According to HISS, the (100) facet of LaFeSi<sub>3</sub> (space group I4mm) (6.2 Å thick film) (remark: doubtful: it includes the strain energy of another functional's geometry) has a surface energy per unit area of 1.4 J/m2. At the PBEsol level, BaAu<sub>3</sub>TlIn<sub>2</sub> (space group Pm) (remark: doubtful: the differences between the cells may be largely numerical noise or rounding) shows a Hill-averaged shear modulus G<sub>H</sub> of 21.88 GPa and a VRH Young's modulus of 59.18 GPa. According to SevenNet-l3i5 (machine-learned potential), YSc2InN4 (space group Imma) has a wavenumber of the lowest-lying optical phonon at the Brillouin zone centre (negative if imaginary) of 109.9 cm^-1. At the HSE06+D3 level, a freestanding sheet of RhGaSe<sub>3</sub> (space group P2<sub>1</sub>/m) (1-layer-thick film) shows an average distance from each atom to its closest neighbor of 2.413 Å, a thickness excluding van der Waals radii of 6.886 Å, a lattice constant a of 3.738 Å and a length of lattice vector b of 6.290 Å. At the r2SCAN level, Ru<sub>8</sub>PtRh<sub>3</sub> (space group P-1) (middle one of the dopant pairs) shows a density of electronic states g(E) within roughly 0.4 eV on either side of the Fermi level of 0.981 states/eV per atom and an energy change ΔE on forming the pair from isolated defects of -0.011 eV. According to HSE06, Sr2V2O7 (space group C2/m) has a lattice constant a of 7.584 Å, a length of lattice vector b of 9.755 Å, a unit-cell parameter c of 5.010 Å, a density of 3.559 g/cm^3, an average distance from each atom to its closest neighbor of 1.834 Å and an angle β between the conventional lattice vectors a and c of 101.6 deg. According to r2SCAN, a freestanding sheet of ordered In<sub>0.25</sub>Ga<sub>0.75</sub>Se<sub>0.75</sub>S<sub>0.25</sub> has an EA of 3.9 eV. According to SevenNet-l3i5 (machine-learned potential), SrAgBi (space group F-43m) has a longitudinal sound speed in the polycrystalline material of 2.840 km s⁻¹, an aggregate shear-wave velocity V<sub>S</sub> of 1.271 km s⁻¹ and an elastic-constant Debye temperature T<sub>D</sub> of 135.6 K. According to r2SCAN, the (0001) facet of FeRh<sub>4</sub>Si<sub>2</sub> (space group R-3m) (13.3 Å thick film) has a net magnetization of 0.7 μ_B/atom. According to r2SCAN+D3(BJ)-ATM+SOC, a neutral Hf vacancy in HfNb2VC4 (space group I4/mmm) (32-atom cell, from the pure elements) (remark: doubtful: it includes the strain energy of another functional's geometry) has a defect formation enthalpy ΔH<sub>f</sub> of 6.3 eV. According to PBEsol+SOC, Sn substituting for Rh in PuRh3 (space group Pm-3m) (1 in 24) has a density of electronic states g(E) within roughly 0.4 eV on either side of the Fermi level of 1.871 states/eV per atom, a total spin moment m<sub>s</sub> of the cell of 23.93 μB, a maximum site-projected spin moment of 3.723 μB and a maximum on-site orbital magnetic moment (absolute value) of 2.830 μB. At the HSE06 level, the (110) facet of HfO<sub>2</sub> (space group C2/m) (8.9 Å thick film) shows an average distance from each atom to its closest neighbor of 1.986 Å, a distance between the top and bottom atomic planes of the slab of 7.558 Å and a shortest interatomic distance d<sub>min</sub> of 1.932 Å. At the PBEsol+DMFT level, Al substituting for Ni in La2NiPtO6 (space group C2/m) (1 in 4) (remark: not the ground state) shows a largest long-lived d-shell local moment in the paramagnetic state of 1.796 μB and a largest unscreened (instantaneous) d-shell local moment of 1.865 μB. At the HSE06 level, the (110) surface of Rb2TeSe2 (space group Cmc21) (12.7 Å film) shows an ionization energy of 4.5 eV. According to r2SCAN+rVV10, bismuth incorporated on the manganese sublattice in CsMnCl<sub>3</sub> (space group Pm-3m) (1 out of 8) (remark: doubtful) has an energy of substitution of 3.7 eV. At the r2SCAN level, Ta<sub>3</sub>Cr<sub>5</sub>N<sub>4</sub> (space group P4mm) (remark: doubtful) shows a density of electronic states g(E) within roughly 0.4 eV on either side of the Fermi level of 0.310 states/eV per atom, a spin polarization around the Fermi energy of -9.50 % and a maximum site-projected spin moment of 2.495 μB. According to HSE06, a neutral vacancy on the tungsten sublattice (site 2 of 2) in CuInW<sub>2</sub>O<sub>8</sub> (space group P2) (24-atom supercell, referenced to the pure elements) has a defect formation enthalpy ΔH<sub>f</sub> of 13.8 eV. According to PBEsol, the neutral tellurium self-interstitial in Co<sub>2</sub>PtTe<sub>4</sub> (space group Fd-3m) (28-atom supercell, referenced to the pure elements) has a defect formation enthalpy ΔH<sub>f</sub> of 2.9 eV. According to SevenNet-l3i5 (machine-learned potential), the (100) facet of InAl<sub>2</sub>P<sub>2</sub>As (space group I-4m2) (6.0 Å thick film) has a surface energy per unit area of 0.7 J/m2. According to PBEsol, Mn<sub>3</sub>Sn (space group P6<sub>3</sub>/mmc) has a density of electronic states g(E) within roughly 0.4 eV on either side of the Fermi level of 1.248 states/eV per atom, a spin polarization around the Fermi energy of 30.04 % and a maximum site-projected spin moment of 1.658 μB. Measurements on it find an ordered moment of 3 μB (for Mn, by neutron diffraction). At the r2SCAN level, the neutral gallium self-interstitial in In<sub>5</sub>GaP<sub>3</sub>As<sub>3</sub> (space group Pm) (24-atom supercell, referenced to the pure elements) shows a defect formation enthalpy ΔH<sub>f</sub> of 2.6 eV. At the r2SCAN level, AgCu<sub>4</sub> (space group C2/m) shows a V/N of 13 Å^3/atom. According to PBEsol, the (110) facet of Hf<sub>5</sub>CN<sub>4</sub> (space group C2/m) (12.1 Å thick film) has a surface energy per unit area of 3.0 J/m2. At the PBEsol level, V<sub>11</sub>Pt (space group Immm) shows a formation energy from the elements of -0.2 eV atom⁻¹. At the DD-r2SCANH level, HgTl2PbBr4 (space group C2/m) shows a theoretical bandgap energy of 3.0 eV. At the SevenNet-0 (machine-learned potential) level, rhodium incorporated on the platinum sublattice in Pt<sub>2</sub>CuAl (space group P4/mmm) (1 out of 16) shows an energy of substitution of 0.2 eV. According to r2SCAN, the (11-20) facet of CsAuF<sub>6</sub> (space group R-3) (4.0 Å thick film) has an EA of 6.1 eV. According to PBEsol, silicon incorporated on the gallium sublattice (10-fold site) in La<sub>3</sub>Ga<sub>3</sub>Al<sub>8</sub> (space group Immm) (1 out of 9) has a density of electronic states g(E) within roughly 0.4 eV on either side of the Fermi level of 0.386 states/eV per atom. According to HISS, the (11-20) facet of ZrTa<sub>2</sub>NbN<sub>4</sub> (space group P-6m2) (4.5 Å thick film) (remark: doubtful: it includes the strain energy of another functional's geometry) has a surface energy per unit area of 2.8 J/m2. According to PET-MAD-S 1.6 (machine-learned potential), Cs<sub>2</sub>AsPS<sub>6</sub> (space group Imm2) has an incompressibility of 10 GPa. According to LDA+SOC, the (111) facet of RhIn<sub>2</sub> (space group Fm-3m) (10.9 Å thick film) has a work function Φ of 4.4 eV. According to HSE06, the (010) facet of ordered In<sub>0.5</sub>Al<sub>0.5</sub>P<sub>0.5</sub>Sb<sub>0.5</sub> (space group Cc) (8.5 Å thick film) has a surface energy per unit area of 0.6 J/m2.